First-principles data

Crystal & Space group & System & Method & Remark & Result & experiment \\
\hline
Ti$_2$IrCo & R-3m & - & HSE12s & - & calculated band gap E$_g$ 0.00 eV & - \\
WPd9Au2 & I4/mmm & - & TM & doubtful & density of states within about 0.4 eV of the Fermi energy 0.900 states/eV per atom & - \\
Ti$_5$RuFe$_4$ & P4/mmm & +0.8% [110] uniaxial strain & BEEF-vdW & - & cell volume per atom 13.3 Å3/atom & - \\
Cu$_2$Fe$_3$Ho & P6/mmm & - & PBEsol & - & cell volume per atom 13.7 Å3/atom & - \\
Ba$_2$Cu$_4$Sn$_3$Bi & P-4m2 & - & r2SCAN & - & mass per unit volume 7.537 g/cc; average nearest-neighbor distance ⟨d$_{NN}$⟩ 2.866 Å; a-axis length 4.707 Å; cell length c 10.88 Å; average Cu-site bond length (first coordination sphere) 2.724 Å & - \\
Pb3SnSe3Te & Amm2 & -3% biaxial strain in the (001) plane & PBEsol & - & reflectivity R(λ = 589 nm) 65.13 %; 589 nm refractive index 5.506; extinction coefficient k at 589 nm 4.564; 193 nm refractive index 1.316; extinction coefficient k at 193 nm 1.572 & - \\
Co$_4$Pd$_3$Mn$_2$ & C2/m & - & PBEsol+DMFT & - & maximum long-time d-shell magnetic moment in the paramagnetic phase 3.640 μB; largest instantaneous d-electron local moment 3.784 μB & - \\
SnZn$_3$ & Pm-3m & with the lattice vectors of SnNi$_3$ & PBEsol+SOC & - & density of states within about 0.2 eV of the Fermi energy 0.229 states/eV per atom & - \\
Al$_2$W$_5$ & R-3m & - & OFR2 & - & calculated band gap E$_g$ 0.00 eV & - \\
RaPb$_2$P$_2$ & P-3m1 & - & TM & doubtful: the gap is so narrow that the bands may be crossed or inverted & calculated min. direct gap 0.593 eV & - \\
Sc$_2$ZrPd & P4/mmm & biaxial ε$_∥$ = +1%, (001) plane & optB86b-vdW & doubtful: the average over energy may be far from the value at the Fermi level itself, and can even change the other way & density of states within about 0.2 eV of the Fermi energy 1.147 states/eV per atom & - \\
CSe2 & Pbcn & - & r²SCAN+D3(BJ) & doubtful & electron effective mass 1.11 mₑ & - \\
C$_3$H$_6$N$_8$O$_6$ & P-1 & pressurized to 2 GPa & DD-r²SCANH & - & calculated min. direct gap 4.433 eV & - \\
YAg2Ga2 & I4/mmm & - & PBEsol & without LO-TO splitting & highest optical phonon frequency at Γ 257 cm^-1 & - \\
YTaO4 & Cmc21 & - & HSE06 & - & calculated band gap E$_g$ 5.08 eV & YTaO4 (phase not stated): optical gap 5.1 eV (absorbance spectrum) \\
C$_2$N$_2$S$_2$Se & Pnma & biaxial ε$_∥$ = +1.2%, (001) plane & rVV10 & - & cell volume per atom 19.3 Å3/atom & unstrained C2N2S2Se (Pnma): volume 20.37 Å³/atom (diffraction) \\